Q: What does DFT-r2SCAN give for Mg$_3$WN$_4$ (No. 121)?
A: The volume is 13 Å³/atom.

Measurements on ZrC (Fm-3m) find a volume of 12.98 Å³/atom (298 K, diffraction).
Q: What does DFT-PBEsol give for rock-salt ZrC (Fm-3m)?
A: The volume is 13 Å³/atom.

Q: What does DFT-r2SCAN give for Sc$_4$(SO$_3$)(SO$_4$)$_5$ (No. 1)?
A: The volume is 15 Å³/atom.

Task: estimate the r2SCAN+rVV10 result for Cs$_3$Ag$_2$Te$_6$ (No. 139) (NSP calculation).
Answer: volume 37 Å³/atom

Q: What does r2SCAN+rVV10 give for MnBe$_2$C$_2$ (No. 164)?
A: The volume is 8 Å³/atom.

Task: estimate the DFT-PBE result for LaAu$_2$ (No. 74).
Answer: volume 24 Å³/atom

Task: estimate the DFT-r2SCAN result for Mn$_5$FeC$_3$ (No. 31).
Answer: volume 10 Å³/atom

Task: estimate the DFT-HSE06 result for Ca$_2$MnO$_2$(OH)$_3$ (No. 2).
Answer: volume 12 Å³/atom

In experiments on CoIn2 (Fddd), the volume is 18.46 Å³/atom (diffraction).
Q: What does DFT-PBE give for CoIn$_2$ (No. 70)?
A: The volume is 19 Å³/atom.

Q: What does HSEsol give for Tl3BrF2 (P4mm)?
A: The volume is 27 Å³/atom.

When SbAsF8 (P21/m) is measured, the volume is 15.48 Å³/atom (diffraction).
Q: What does r2SCAN+rVV10 give for SbAsF8 (P21/m)?
A: The volume is 15 Å³/atom.

Experimentally, Y2In (P63/mmc) has a volume of 28.26 Å³/atom (diffraction).
Task: estimate the DFT-PBE result for Y$_2$In (No. 194).
Answer: volume 29 Å³/atom

Task: estimate the r2SCAN+U result for ScMoF6 (Fm-3m).
Answer: volume 17 Å³/atom

Task: estimate the DFT-r2SCAN result for Cs$_3$TlF$_4$ (No. 139).
Answer: volume 24 Å³/atom

Task: estimate the DFT-PBE result for CuTa$_2$WS$_6$ (No. 182).
Answer: volume 18 Å³/atom

Q: What does DFT-r2SCAN give for CaNiRh (No. 91)?
A: The volume is 16 Å³/atom.